First-principles data

Within HISS, Rb2Pb2S3 [C2/m] is found to have a volume per atom of 34 Å^3/atom. Within PET-OMAD-S+D3(BJ) (machine-learned potential), Na3AlAs2 [Ibam] (remark: doubtful: it relaxed to a cell whose proportions differ from the given one's by over 8%) is found to have a volume per atom of 22 Å^3/atom. La2Pd4Pt3AuAg2 [Pm] was studied in PET-MAD-S 1.6 (machine-learned potential), where its volume per atom equals 19 Å^3/atom. GaAl3P2Sb2 [P-4m2] was studied in r2SCAN+D4+SOC, where its volume per atom equals 24 Å^3/atom. Within DFT (PBEsol), CdO [P63/m] is found to have a volume per atom of 20 Å^3/atom. As measured, CdO (Fm-3m) has a volume of 12.95 Å³/atom (diffraction). In2Al2PAs3 [P3m1] (+2.4% biaxial strain in the (10-10) plane) was studied in r2SCAN meta-GGA, where its volume per atom equals 26 Å^3/atom. BaVSbO6 [P312] was studied in r2SCAN meta-GGA, where its volume per atom equals 15 Å^3/atom. Within PET-OMAD-S (machine-learned potential), MgCd2ZnTe4 [P-42m] is found to have a volume per atom of 32 Å^3/atom. Within PET-OMat-S (machine-learned potential), FeCo2PtB2 [Fmm2] is found to have a volume per atom of 10 Å^3/atom. Within optB88-vdW, Cd3PClI2 [Pm] is found to have a volume per atom of 35 Å^3/atom. C5P4 [R3c] was studied in r2SCAN+D3(BJ), where its volume per atom equals 22 Å^3/atom. Zr2N2Se [P63/mmc] (+1% biaxial strain in the (0001) plane) was studied in AM05, where its volume per atom equals 15 Å^3/atom. Cs2MgH4 [I4/mmm] was studied in HSE06 hybrid DFT, where its volume per atom equals 20 Å^3/atom. In experiments on Cs2MgH4 (Pnma), the volume is 23.59 Å³/atom (diffraction). Mg2SnSiN4 [I-42m] (pressure: 5 GPa) was studied in DFT (PBEsol), where its volume per atom equals 12 Å^3/atom. MnFe2 [Cmcm] was studied in MEAM (force field), where its volume per atom equals 12 Å^3/atom. Within TM, YMg5 [P6/mmm] is found to have a volume per atom of 24 Å^3/atom. Within r2SCAN meta-GGA, cubic antiperovskite Ni3InC is found to have a volume per atom of 11 Å^3/atom. Zn7S4Te3 [R3m] was studied in r2SCAN meta-GGA, where its volume per atom equals 23 Å^3/atom. Pb4SnTe5 [R-3m] ((0001) in-plane biaxial strain of -1%) was studied in DFT (PBEsol), where its volume per atom equals 33 Å^3/atom. MgTiZn2 [Fm-3m] was studied in BEEF-vdW, where its volume per atom equals 17 Å^3/atom. Ra4AsP3H4 [R3m] was studied in TM, where its volume per atom equals 27 Å^3/atom. Within WC, MgSc2Al [Fm-3m] is found to have a volume per atom of 20 Å^3/atom. Within PET-OMat-S (machine-learned potential), LaLu2Ag [P4mm] is found to have a volume per atom of 29 Å^3/atom. SnSiO4 [Cmmm] ((001) in-plane biaxial strain of -4.5%) was studied in DFT-LDA, where its volume per atom equals 9 Å^3/atom. NiCu2Si [I-4m2] was studied in r2SCAN meta-GGA, where its volume per atom equals 11 Å^3/atom. Within r2SCAN+D3(BJ), Ca4H6BrCl [C2/m] is found to have a volume per atom of 14 Å^3/atom. Na2CaHfTe4 [P2/m] ((001) in-plane biaxial strain of -1.6%) was studied in optB88-vdW, where its volume per atom equals 30 Å^3/atom. Within r2SCAN meta-GGA, Ru2PtNi [Cmmm] ((100) in-plane biaxial strain of +2.4%) is found to have a volume per atom of 14 Å^3/atom. Within r2SCAN meta-GGA, Mg2In2O5 [R3m] (uniaxial strain ε = +3% along [0001]) is found to have a volume per atom of 13 Å^3/atom. 1T-titanium disulfide was studied in r2SCAN+rVV10, where its volume per atom equals 19 Å^3/atom. When TiS2 (P-3m1) is measured, the volume is 18.96 Å³/atom (diffraction). Within SevenNet-l3i5 (machine-learned potential), FeCo2Rh [I-4m2] (pressure: 4 GPa) is found to have a volume per atom of 11 Å^3/atom. In2Se5S [P1] (uniaxial strain ε = +2% along [001]) was studied in r2SCAN+D3(BJ), where its volume per atom equals 28 Å^3/atom.